Simulation summary

intermetallic SrPt (space group P63/mmc)
functional: DFT (PBE)
E_form: -0.81 eV/atom

K2Sn3S6 (potassium tin sulfide) (space group C2/m)
functional: r2SCAN+rVV10
E_form: -0.81 eV/atom

Se2S (space group P3m1)
functional: rev-vdW-DF2
E_form: 0.17 eV/atom

RbP3Te2O12 (space group R-3c)
functional: r2SCAN meta-GGA
E_form: -1.89 eV/atom

TcP (technetium phosphide) (space group P-6m2)
functional: DFT (PBEsol)
E_form: -0.57 eV/atom

Ba4LiB3N6 (space group Im-3m)
functional: r2SCAN meta-GGA
E_form: -1.17 eV/atom

U3Os3Sb4 (uranium osmium antimonide) (space group I-42d)
functional: r2SCAN meta-GGA
E_form: -0.29 eV/atom

intermetallic Li7BaZn (space group Pmm2)
functional: DFT (PBEsol)
E_form: 0.00 eV/atom

Fe2VGa (space group Fm-3m)
functional: r2SCAN meta-GGA
E_form: -0.16 eV/atom

CaZn5 (space group P6/mmm)
functional: r2SCAN meta-GGA
E_form: -0.27 eV/atom
expt.: formation enthalpy = -33 kcal/mol (hexagonal, 298 K)

Pd2BeAl (space group Fm-3m)
functional: DFT (PBEsol)
E_form: -0.73 eV/atom

sodium zirconium oxide (space group C2/c)
functional: r2SCAN+rVV10
E_form: -2.85 eV/atom

sodium lanthanum oxide (space group I41/amd)
functional: r2SCAN+rVV10
E_form: -2.92 eV/atom

Li4CaSn4Te7 (lithium calcium tin telluride) (space group P-3m1)
functional: r2SCAN+rVV10
E_form: -0.79 eV/atom

beta-gallium monosulfide
functional: r2SCAN meta-GGA
E_form: -0.78 eV/atom
expt.: formation enthalpy = -50 kcal/mol (298 K)

Li6PCl3 (space group P3m1)
functional: r2SCAN meta-GGA
E_form: -1.52 eV/atom

intermetallic FeIr3 (space group Pm-3m)
functional: r2SCAN meta-GGA
E_form: -0.08 eV/atom

antimony chloride oxide (space group C2/m)
functional: r2SCAN+rVV10
E_form: -1.33 eV/atom
expt.: SbOCl (P21/c): formation enthalpy = -374 kJ/mol

YbZr3Cu2 (space group P4/mmm)
functional: DFT (PBE)
E_form: -0.11 eV/atom

silver monoiodide-IV
functional: HSE06+D3
E_form: -0.28 eV/atom
expt.: AgI (phase not stated): formation enthalpy = -61.84 kJ/mol (298 K)

Ba2Ag2I (space group R-3m)
functional: r2SCAN+rVV10
E_form: -0.83 eV/atom

LiPdF2 (space group P63/mmc)
functional: r2SCAN meta-GGA
E_form: -2.12 eV/atom

Rb2PdC2 (space group P-31m)
functional: r2SCAN meta-GGA
E_form: -0.03 eV/atom

CsIF (space group I4/mmm)
functional: r2SCAN meta-GGA
E_form: -1.90 eV/atom

NaBeN (sodium beryllium nitride) (space group P63/mmc)
functional: r2SCAN meta-GGA
E_form: -0.66 eV/atom

Zr3Ni3Sb4 (zirconium nickel antimonide) (space group I-43d)
functional: r2SCAN+rVV10
E_form: -0.74 eV/atom

K4Ge2SiTe6 (space group P1)
functional: DFT (PBEsol)
E_form: -0.58 eV/atom

AgThSbO (space group P4/nmm)
functional: r2SCAN meta-GGA
E_form: -1.90 eV/atom

CsAuS (cesium gold sulfide) (space group Cmcm)
functional: vdW-DF-cx
E_form: -0.80 eV/atom

Cs2SF6 (space group P-3m1)
functional: r2SCAN+rVV10
E_form: -2.30 eV/atom

barium sulphate (space group I41/amd)
functional: r2SCAN meta-GGA
E_form: -2.41 eV/atom
expt.: BaSO4 (Pnma): formation enthalpy = -1473.2 kJ/mol (298 K)

intermetallic Li6BaZn2 (space group P-3m1)
functional: DFT (PBEsol)
E_form: -0.03 eV/atom